{"compound": "monoclinic CaBa2GeTe4", "space_group": "P2/m, #10", "method": "DFT-PBEsol", "calculated smallest direct gap [eV]": 1.403}
{"compound": "rhombohedral sodium indate", "space_group": "R3m, #160", "method": "DFT-r2SCAN", "volume [Å³/atom]": 12.7}
{"compound": "Ba2CaZn3O3S3", "space_group": "R3", "method": "DFT-HSE06", "calculated band gap [eV]": 3.65}
{"compound": "tetragonal intermetallic LaGa6Zn", "space_group": "P4/mmm, #123", "method": "HISS", "calculated band gap [eV]": 0.00}
{"compound": "tetragonal YNiHgGe2 (yttrium nickel mercury germanide)", "space_group": "I-4m2, #119", "method": "PBEsol+DMFT", "calculated band gap [eV]": 0.00}
{"compound": "tetragonal ordered Na0.5Li0.5InSe2", "space_group": "I-4, #82", "method": "DFT-HSE06", "calculated smallest direct gap [eV]": 2.494}
{"compound": "BaBeSbH", "space_group": "P3m1", "method": "DFT-PBEsol", "remark": "without LO-TO splitting", "highest zone-center phonon frequency [cm-1]": 1472}
{"compound": "monoclinic In4NSb2As", "space_group": "Cm, #8", "method": "MACE-MPA-0 (machine-learned potential)", "formation energy [eV/atom]": 0.02}
{"compound": "NiAs-type magnesium telluride", "space_group": "P6_3/mmc, #194", "system": "(0001) in-plane biaxial strain of +1.5%", "method": "AM05", "lowest optical phonon at the zone centre (negative if imaginary) [cm⁻¹]": 92.12, "mean electronic relative permittivity": 9.072, "long-wavelength refractive index (mean over directions)": 3.012, "birefringence (extraordinary less ordinary index)": 0.014}
{"compound": "tetragonal intermetallic Ni2PdIn", "space_group": "P4/mmm, #123", "method": "LDA+SOC", "density of states within about 0.2 eV of the Fermi level [states/eV per atom]": 1.154, "largest spin moment on one atom [μB]": 0.223, "largest orbital moment on one atom, in size [μB]": 0.023}
{"compound": "Ta7In", "space_group": "Fm-3m", "method": "DFT-HSE06", "remark": "doubtful: it includes the strain energy of another functional's geometry", "formation energy [eV/atom]": 0.14}
{"compound": "tetragonal cobalt distannide", "space_group": "I4/mcm, #140", "system": "uniaxial [100] strain of +2.4%", "method": "PET-OMat-S (machine-learned potential)", "lowest optical phonon at the zone centre (negative if imaginary) [cm⁻¹]": 95.19}
{"compound": "monoclinic CuNbO3 (copper niobium oxide)", "space_group": "C2/m, #12", "system": "(100) in-plane biaxial strain of +3%", "method": "DFT-r2SCAN", "energy relative to the unstrained cell [meV/atom]": 7.086, "mean in-plane stress, positive in tension [GPa]": 2.766}
{"compound": "monoclinic ordered HgGaS1.5Se0.5", "space_group": "Cm, #8", "method": "MS-B86bl", "density of states within about 0.2 eV of the Fermi level [states/eV per atom]": 0.376}
{"compound": "Fe6Ga3AlV2", "space_group": "Immm", "method": "DFT-PBEsol", "volume [Å³/atom]": 11.3}
{"compound": "rhombohedral PbBaSSe", "space_group": "R3m, #160", "method": "PET-OMAD-S (machine-learned potential)", "remark": "without LO-TO splitting", "highest zone-center phonon frequency [cm-1]": 188}
{"compound": "stannite AZTS", "system": "(110) in-plane biaxial strain of +0.5%", "method": "DFT-HSE06", "remark": "without LO-TO splitting", "highest zone-center phonon frequency [cm-1]": 343}
{"compound": "tetragonal intermetallic LuScZnIn", "space_group": "I4/mmm, #139", "method": "DFT-HSE06", "volume [Å³/atom]": 21.9}
{"compound": "Sr3PtO4", "space_group": "I4/mmm", "method": "MACE-MPA-0 (machine-learned potential)", "lowest optical phonon at the zone centre (negative if imaginary) [cm⁻¹]": -53.98}
{"compound": "Be3SnS2Te2", "space_group": "P3m1", "system": "at 6 GPa", "method": "DFT-PBEsol", "lowest optical phonon at the zone centre (negative if imaginary) [cm⁻¹]": 31.41}
{"compound": "orthorhombic ZnHg2SeTe2", "space_group": "Imm2, #44", "system": "pressure: 1.5 GPa", "method": "DFT-r2SCAN", "remark": "without LO-TO splitting", "highest zone-center phonon frequency [cm-1]": 184}
{"compound": "cubic PdCu4Sb (palladium copper antimonide)", "space_group": "F-43m, #216", "system": "pressure: 4 GPa", "method": "DFT-HSE06", "density of states within about 0.2 eV of the Fermi level [states/eV per atom]": 0.340}
{"compound": "tetragonal CaY2InN (calcium yttrium indium nitride)", "space_group": "P4/mmm, #123", "method": "DFT-HSE06", "density of states within about 0.2 eV of the Fermi level [states/eV per atom]": 0.090, "shear modulus (Hill average) [GPa]": 67.00, "Young's modulus (Hill average) [GPa]": 157.1, "elastic constant C11 [GPa]": 167.8, "elastic constant C12 [GPa]": 51.43, "elastic constant C13 [GPa]": 34.53}
{"compound": "trigonal Ag2AsGaO4", "space_group": "P-3m1, #164", "method": "DFT-HSE06", "calculated smallest direct gap [eV]": 2.390, "hole mass (harmonic mean over directions) [m_e]": 2.305, "shear modulus (Hill average) [GPa]": 35.98, "Young's modulus (Hill average) [GPa]": 99.04, "elastic constant C11 [GPa]": 185.4, "elastic constant C12 [GPa]": 80.18}
{"compound": "monoclinic HgSb2Se2Cl2", "space_group": "C2/m, #12", "system": "(001) in-plane biaxial strain of +1.6%", "method": "evGW@r²SCAN", "calculated band gap [eV]": 1.81}
{"compound": "trigonal ordered Sn0.2Si0.8C", "space_group": "P3m1, #156", "method": "DFT-HSE06", "calculated band gap [eV]": 1.40}
{"compound": "monoclinic CaBiSe3 (calcium bismuth selenide)", "space_group": "C2/m, #12", "method": "DFT (LDA)", "volume [Å³/atom]": 30.1}
{"compound": "MgLa2SiO6", "space_group": "I4/m", "method": "HSE06+BSE", "refractive index at 589 nm with excitons": 2.139}
{"compound": "hexagonal Ti4ZnInC2 (titanium zinc indium carbide)", "space_group": "P-6m2, #187", "method": "rVV10+U", "density of states within about 0.2 eV of the Fermi level [states/eV per atom]": 0.585}
{"compound": "tetragonal HfTiSi (hafnium titanium silicide)", "space_group": "P4/nmm, #129", "method": "TM", "density of states within about 0.2 eV of the Fermi level [states/eV per atom]": 0.819}
{"compound": "trigonal GaSnSb (gallium tin antimonide)", "space_group": "P-3m1, #164", "system": "uniaxial [1-100] strain of -1.5%", "method": "DFT (LDA)", "calculated band gap [eV]": 0.00}
{"compound": "fluorite-type strontium dichloride", "system": "(111) in-plane biaxial strain of +1.2%", "method": "DFT-PBEsol", "volume [Å³/atom]": 27.8, "expt.": "unstrained SrCl2 (Fm-3m): volume 28.30 Å³/atom (diffraction)"}